| Compound | Space group | Case | Theory | Result | measured |
|---|---|---|---|---|---|
| AlNaI4 | P212121, orthorhombic | - | r2SCAN+rVV10 | V/N 39 Å3/atom | AlNaI4 (Pnma): volume 41.29 Å³/atom (diffraction) |
| GaBiO3 | R3c, rhombohedral | - | r2SCAN, of the electrons alone, at long wavelengths | index of refraction 2.350; birefringence magnitude 0.066 | - |
| pseudobrookite-type TiAl2O5 | - | - | r2SCAN+rVV10 | enthalpy of formation -3.3 eV/atom | formation enthalpy -2625.5 kJ/mol (298 K) |
| B2 TlYb | - | - | DFT (r2SCAN) | magnetic moment per atom 0.0 μB per atom | - |
| NbLuN2 | P63/mmc, hexagonal | - | r2SCAN+rVV10 | enthalpy of formation -1.8 eV/atom | - |
| ordered Ga0.5Al0.5Sb | R3m, rhombohedral | - | hybrid DFT (HSE06) | calculated bandgap 1.1 eV | - |
| VRh | Cmmm | - | DFT (PBE) | density 9.36 g/cc; energy above the convex hull of competing phases -30 meV atom⁻¹; cohesive energy 5.95 eV/atom; density of states at the Fermi energy 0.79 per eV per atom | - |
| GaAc3O6 | P21/c, monoclinic | - | DD-r2SCANH with spin-orbit coupling | DD-r2SCANH minimum direct gap minus fundamental gap 0.28 eV | - |
| GaNaCs2F6 | R-3m, rhombohedral | - | r2SCAN, of the electrons alone, at long wavelengths | birefringence magnitude 0.007; index of refraction 1.498 | - |
| AlAc3O6 | Cmc21, orthorhombic | - | DFT (r2SCAN) | effective mass of electrons 0.41 mₑ | - |
| ZnPd2Lu | Fm-3m, cubic | - | DFT (r2SCAN) | spectral width of the hyperbolic region 0.00 eV; chroma C* 19; CIE 1976 lightness (L*) 78; CIELAB a* -1; b* value 19; smallest eigenvalue of the plasma frequency tensor 7.14 eV | - |
| TaTc2Be | Fm-3m | - | DFT (r2SCAN) | V/N 14 Å3/atom | - |
| PbLaLiSi | Cmcm, orthorhombic | - | DFT (r2SCAN) | density 6.80 g/cc; energy above the convex hull of competing phases 34 meV atom⁻¹; cohesive energy 3.86 eV/atom; density of states at the Fermi energy 0.22 per eV per atom | - |
| Pb3MgLi2 | P4/mmm, tetragonal | wavelength: 633, thickness: 10 | PBEsol, from the optical spectrum | ħω_p (Drude) 8.50 eV | - |
| Na3TcO2N2 | Fmm2 | - | r2SCAN+rVV10 | density 3.00 g/cc; cohesive energy 4.25 eV/atom | - |
| PdNiRa2H6 | I4mm, tetragonal | - | DFT (r2SCAN) | calculated minimum direct band gap 0.97 eV | - |
| LiTi6Nb3O20 | Cmm2 | - | r2SCAN with independent particles and HSE06's gap, at 589 nm | refractive-index anisotropy Δn at 589 nm (when below the direct energy gap) 0.218; sub-direct-gap refractive index n(589 nm) 2.48 | - |
| GaPt | Pnma, orthorhombic | - | phonons alone in PBEsol, at 300 K | electron mean free path at 300 K 11.3 nm | - |
| In4Ba | I4/mmm, tetragonal | - | DFT (r2SCAN) | V/N 30 Å3/atom | - |
| ScLiO2 | I41/amd, tetragonal | - | r2SCAN, of the electrons alone, at long wavelengths | index of refraction 1.985; birefringence magnitude 0.012 | - |
| In2Mg3B2 | P-6m2, hexagonal | - | DFT (PBEsol) | phonon contribution to the resistivity at T = 300 K along the best-conducting axis 7.59 uOhm cm; resistivity anisotropy ρ_max/ρ_min 2.24; electron-phonon resistivity at 77 K in the Ziman approximation 1.71 uOhm cm; phonon-limited (1/ρ)(dρ/dT) at T = 300 K 0.37 % per K; Drude relaxation time at 300 K 11.0 fs; plasma frequency (PBEsol) 6.92 eV | - |
| CsPd3PbSe2 | R-3m | - | DFT (r2SCAN) | density 6.60 g/cc; energy above the convex hull of competing phases 108 meV atom⁻¹; cohesive energy 3.55 eV/atom; density of states at the Fermi energy 0.30 per eV per atom | - |
| Ca4GeS5 | I4, tetragonal | - | DFT (r2SCAN) | V/N 23 Å3/atom | - |
| SiBr2 | Pnma, orthorhombic | - | r2SCAN+D4 | magnetic moment per atom 0.0 μB per atom | - |
| Ti5Cs2O11 | C2/m, monoclinic | - | DFT (r2SCAN) | calculated bandgap 3.3 eV | - |
| NiHfS2 | P3m1 | - | DFT (r2SCAN) | V/N 17 Å3/atom | - |
| ScAgSe2 | R-3m, rhombohedral | temperature: 600, bands: hse06, carriers: electrons, doping: 19 | strained cells' stresses (r2SCAN+rVV10) | longitudinal elastic modulus (AMSET input) 99 GPa | - |
| scheelite CrHoO4 | - | - | DFT (r2SCAN) | V/N 12 Å3/atom | volume 11.74 Å³/atom (diffraction) |
| ScLiSiAs | P4/nmm, tetragonal | - | DFT (PBEsol) | density 3.90 g/cc; density of states at the Fermi energy 0.42 per eV per atom | - |
| KSCl5 | C2, monoclinic | - | hybrid DFT (HSE06) | V/N 29 Å3/atom | - |
| NaLi2Zn3Sb3 | P3m1 | - | DFT (r2SCAN) | effective hole mass mh* along the direction of largest mass 0.28 mₑ; VB1–VB2 splitting at the VBM 0.01 eV; smallest vertical gap to the next band up among states near the conduction band edge 0.04 eV; closest approach in energy of the top valence band to the next lower band around the VBM 0.00 eV; mean effective mass m* of the heavier charge carrier 0.26 mₑ | - |
| Ta2AlScO8 | Cm, monoclinic | - | DFT (r2SCAN) | enthalpy of formation -3.3 eV/atom | - |